DFT results

Within MACE-MPA-0 (machine-learned potential), MnRh2WO8 [P2/m] is found to have a bulk modulus of 170 GPa.
MgPbS$_{4}$Sn$_{2}$ [P2/m, monoclinic] was studied in PBEsol, where its average volume per atom equals 22.9 A^3/atom.
Within r²SCAN, Co4Ni3Ga [I4/mmm] (+0.5% biaxial strain in the (001) plane) is found to have an average DOS within approximately ±0.2 eV of the Fermi level of 0.827 states/eV per atom, a spin polarization ratio near the Fermi energy of -64.96 % and a maximum spin magnetic moment on a single atom of 1.828 μB.
AlPd$_{7}$ [P$\bar{1}$, triclinic] was studied in PET-MAD-S 1.6 (machine-learned potential) (remark: without LO-TO splitting), where its highest phonon wavenumber at q = 0 (without LO–TO splitting) equals 236 cm⁻¹.
Within PET-MAD-S 1.6 (machine-learned potential), Ti2V2Cu3 [P3m1] is found to have an average volume per atom of 13.4 A^3/atom.
CaIn$_{8}$Ir$_{2}$Sr [Pmm2, orthorhombic] was studied in optB88-vdW, where its calculated energy band gap equals 0.00 eV.
Within HSE06, BaO$_{6}$SrTiZr [F$\bar{4}$3m, cubic] is found to have a calculated energy band gap of 3.88 eV.
BaO$_{6}$SrZr$_{2}$ [Imm2, orthorhombic] was studied in PBEsol, where its calculated energy band gap equals 3.49 eV.
Al$_{6}$CaPd [P4/mmm, tetragonal] was studied in r²SCAN, where its calculated energy band gap equals 0.00 eV.
C$_{6}$H$_{3}$F$_{5}$O$_{3}$Se [P$\bar{1}$, triclinic] (at 1 GPa) was studied in HSE06+D3(BJ), where its lowest zone-centre optic mode frequency (negative when imaginary) equals 19.75 cm⁻¹.
Within MACE-MPA-0 (machine-learned potential), Co$_{2}$PtSi$_{4}$Ti [Pm, monoclinic] is found to have a bulk modulus of 154 GPa.
CoHfInPd [P4/nmm, tetragonal] was studied in PBEsol, where its E$_{MCA}$ (positive: easy axis, negative: easy plane) equals 0.030 meV/atom, its K$_{MCA}$ (> 0 for an easy axis) equals 0.299 MJ/m³, its M$_{orb}$ for the most magnetic atomic species equals 0.059 μB and its energy relative to the F$\bar{4}$3m ordering equals -57.71 meV/atom.
Within BLYP, Cr$_{2}$FeGa [F$\bar{4}$3m, cubic] (remark: doubtful) is found to have an average DOS within approximately ±0.2 eV of the Fermi level of 0.875 states/eV per atom, an average band velocity magnitude at E$_{F}$ of 1.760 10⁵ m/s, a spin polarization ratio near the Fermi energy of -89.24 % and a maximum spin magnetic moment on a single atom of 1.343 μB.
MgGa6Al [P4/mmm] (at 2.5 GPa) was studied in HSE06, where its calculated energy band gap equals 0.00 eV.
Within PBEsol, W3Co3Al2 [R32] is found to have an average DOS within approximately ±0.2 eV of the Fermi level of 0.834 states/eV per atom.
CuC4P3 [Ima2] was studied in r²SCAN+D3(BJ), where its enthalpy of formation equals 0.88 eV atom⁻¹.
BaLaS2Cl [P4/nmm] was studied in r²SCAN (remark: doubtful: the gap is so narrow that the bands may be inverted), where its directionally averaged hole effective mass (harmonic mean) equals 1.030 m0.
Pd$_{2}$S$_{2}$SeSn [C2/m, monoclinic] was studied in PBEsol, where its average DOS within approximately ±0.4 eV of the Fermi level equals 0.455 states/eV per atom.
Within WC, Mg4Pd3In [P4/mmm] is found to have an average DOS within approximately ±0.2 eV of the Fermi level of 0.337 states/eV per atom.
Mo$_{13}$TaTi$_{2}$ [P4/mmm, tetragonal] was studied in PBEsol, where its lowest zone-centre optic mode frequency (negative when imaginary) equals 135.7 cm⁻¹.
Within HSE06, Al$_{8}$NbNi$_{2}$ [Immm, orthorhombic] ((100) plane strained biaxially by +4.5%) is found to have an average volume per atom of 15.6 A^3/atom.
Within AM05, Rb3KCu2As2 [Pm] (on the lattice of Rb3KCu2P2) (remark: doubtful) is found to have a directionally averaged hole effective mass (harmonic mean) of 1.810 m0.
neptunium tribromide [P6$_{3}$/m, hexagonal] was studied in PBEsol, where its average volume per atom equals 28.6 A^3/atom. As measured, it has a volume of 29.73 Å³/atom (diffraction).
C$_{2}$OTi$_{3}$ [C2/m, monoclinic] was studied in HSE06, where its bulk modulus equals 260 GPa.
Within HSE06, B19 PdTi ([001] axis strained uniaxially by +0.5%) is found to have a calculated energy band gap of 0.00 eV.
Within r²SCAN, BiPb$_{2}$SbTe$_{5}$ [P1, triclinic] (remark: doubtful) is found to have a directionally averaged hole effective mass (harmonic mean) of 0.565 m0.
Within PBEsol, MnSbSrZn [P4/nmm, tetragonal] (remark: not the ground state) is found to have a crystal density of 5.820 g/cm³, a ⟨d$_{NN}$⟩ of 2.791 angstrom, a lattice parameter a of 3.937 angstrom, a cell parameter along the c axis of 12.14 angstrom and an average Sb-site bond length (4 nearest neighbors) of 2.573 angstrom.
Within HSE12s, N$_{4}$Sc$_{2}$SnZn [Pm, monoclinic] is found to have a calculated smallest direct gap of 2.246 eV.
CoIrNb$_{2}$Pt$_{8}$ [P$\bar{4}$m2, tetragonal] was studied in r²SCAN (remark: doubtful: two programs disagree under PBEsol), where its average DOS within approximately ±0.4 eV of the Fermi level equals 0.851 states/eV per atom and its maximum spin magnetic moment on a single atom equals 2.220 μB.
HfMo3Ti2N6 [P3m1] was studied in r²SCAN, where its calculated energy band gap equals 0.00 eV.
Within r²SCAN+D3(BJ), BiFS [P6$_{3}$mc, hexagonal] (fixed BiSeF cell) is found to have a bulk modulus of 21 GPa.
Within r²SCAN, Cu$_{6}$Ir [R$\bar{3}$m, rhombohedral] ([0001] axis strained uniaxially by -1%) is found to have a mean lateral strain ε$_{lat}$ of 0.240 %.